Calculated properties

We ran HSE06 on MgCoGe [P4/nmm] (remark: without LO-TO splitting) and found that its maximum zone-center phonon frequency (no LO-TO splitting) is 309 1/cm.
When β-tellurium trioxide (-0.8% uniaxial strain along [0001]) is calculated with r2SCAN, the average volume per atom is 11.5 Å³/atom. Experiment gives unstrained TeO3 (R-3c) a volume of 11.35 Å³/atom (diffraction).
We ran r2SCAN on KHI2 [I4/mcm] and found that its average volume per atom is 35.0 Å³/atom.
When CuAlGe2O6 [R3] (at 8 GPa) is calculated with r2SCAN (remark: without LO-TO splitting), the maximum zone-center phonon frequency (no LO-TO splitting) is 765 1/cm.
We ran PBEsol on stannite Ag2CoSnS4 (+1.6% biaxial strain in the (100) plane) and found that its average volume per atom is 21.5 Å³/atom.
When CdB2GeO6 [R-3] is calculated with B1WC, the theoretical bandgap energy is 5.13 eV.
When CaSn2O5 [Cmcm] is calculated with PBEsol, the heat of formation is -2.04 eV per atom.
We ran HSE06 on Li3UO4 [I4/mmm] (+1% uniaxial strain along [100]) and found that its magnetic moment is 0.12 Bohr magnetons per atom.
We ran HSE06 on ordered Hf0.6Zr0.4S0.2Se1.8 [P3m1] and found that its theoretical smallest direct gap is 1.822 eV.
We ran r2SCAN on Sr2Ag [Pnnm] (at 1 GPa) (remark: without LO-TO splitting) and found that its maximum zone-center phonon frequency (no LO-TO splitting) is 134 1/cm.
We ran r2SCAN+D3(BJ) on Cu2MoBr6 [R-3] (-1.2% biaxial strain in the (0001) plane) and found that its density of states N(E) averaged over approximately EF ± 0.2 eV is 0.543 states/eV per atom, its electron spin polarization in an energy window around EF is 98.39 %, its maximum site-projected spin moment is 1.979 μB, its ΔE vs. the undeformed cell is 1.587 meV atom⁻¹ and its mean in-plane stress σ∥ (positive = tensile) is -0.890 GPa.
When SiO2 [Pnma] is calculated with r2SCAN, the highest phonon frequency at q = 0 for the cell used in the calculation is 1214 1/cm.
We ran HSE06 on BaTi2O5 (barium dititanate) [Pmmn] and found that its theoretical smallest direct gap is 4.883 eV.
When Al2Cu [C2/m] is calculated with HSE06, the density of states N(E) averaged over approximately EF ± 0.2 eV is 0.258 states/eV per atom.
When FeAl [Imma] is calculated with PBEsol, the density of states N(E) averaged over approximately EF ± 0.2 eV is 0.832 states/eV per atom, the average Fermi velocity is 2.826 10⁵ m/s, the electron spin polarization in an energy window around EF is -33.33 % and the maximum site-projected spin moment is 1.768 μB. Experiment gives FeAl (Pm-3m) an ordered moment of 0 μB (for Fe).
When RbIr2As2 [I4/mmm] is calculated with HSE06, the heat of formation is -0.57 eV per atom.
When Sc3In3AlN7 [R3m] is calculated with MACE-MPA-0 (machine-learned potential), the heat of formation is -0.84 eV per atom.
When SrPd2Ga [R-3m] is calculated with r2SCAN+SOC, the theoretical bandgap energy is 0.00 eV.
When Al5As4Sb [R3m] (on the lattice of Ga5As4Sb) is calculated with r2SCAN, the lowest zone-center optical phonon frequency (negative if imaginary) is 47.02 1/cm.
We ran HSE06 on CaAlF6 [Fm-3m] (remark: without LO-TO splitting) and found that its maximum zone-center phonon frequency (no LO-TO splitting) is 586 1/cm.
We ran PBEsol on CdZn2In2O6 [R3m] (-1.5% biaxial strain in the (11-20) plane) (remark: without LO-TO splitting) and found that its maximum zone-center phonon frequency (no LO-TO splitting) is 676 1/cm.
We ran PBEsol on SrSi2 (strontium disilicide) [R-3m] and found that its incompressibility is 61 GPa. Measurements on SrSi2 (SrSi2 type, P4332) find a bulk modulus of 50.3 GPa.
When BaMg4Ga2Al [P4/mmm] is calculated with PBEsol, the density of states N(E) averaged over approximately EF ± 0.2 eV is 0.466 states/eV per atom, the Hill-averaged shear modulus GH is 27.43 GPa, the VRH Young's modulus is 67.40 GPa, the C11 is 75.44 GPa, the C12 is 22.15 GPa and the C13 is 25.52 GPa.
We ran BEEF-vdW on Sr9Te2Se [C2/m] (on the lattice of Ba9Te2Se) and found that its density of states N(E) averaged over approximately EF ± 0.4 eV is 0.990 states/eV per atom.
When SnVS3Se [P3m1] is calculated with r2SCAN+SOC, the magnetic moment is 0.17 Bohr magnetons per atom.
When Al3PAsSb [P3m1] (+2.4% biaxial strain in the (11-20) plane) is calculated with MS2, the theoretical smallest direct gap is 0.945 eV.
We ran TM on MgHfPtZn [F-43m] (+1.5% biaxial strain in the (001) plane) and found that its theoretical bandgap energy is 0.00 eV.
When Rh2As [Fm-3m] is calculated with PET-OMAD-S (machine-learned potential), the polycrystalline longitudinal elastic wave velocity vl is 5.267 km s⁻¹, the transverse elastic wave velocity in the polycrystal is 2.590 km s⁻¹ and the Debye temperature derived from elastic moduli is 349.4 K.
When ordered Cd0.4Zn0.6S0.4Te0.6 [R3m] is calculated with PET-OMat-S+D3(BJ) (machine-learned potential), the average volume per atom is 26.9 Å³/atom.
When Hf3Pt2SSe9 [P3m1] (-1% uniaxial strain along [1-100]) is calculated with HSE06, the theoretical smallest direct gap is 1.645 eV.
We ran r2SCAN0 on GdTaO4 (gadolinium tantalate) [P2/c] and found that its maximum site-projected spin moment is 6.960 μB.
We ran HSE06 on ordered Mg0.5Zn0.5O [P-4m2] (+2% biaxial strain in the (001) plane, other dimensions held) and found that its theoretical bandgap energy is 3.34 eV. As measured, Mg0.5Zn0.5O (alloy) has a band gap of 4.5 eV (film, metastable solid solution).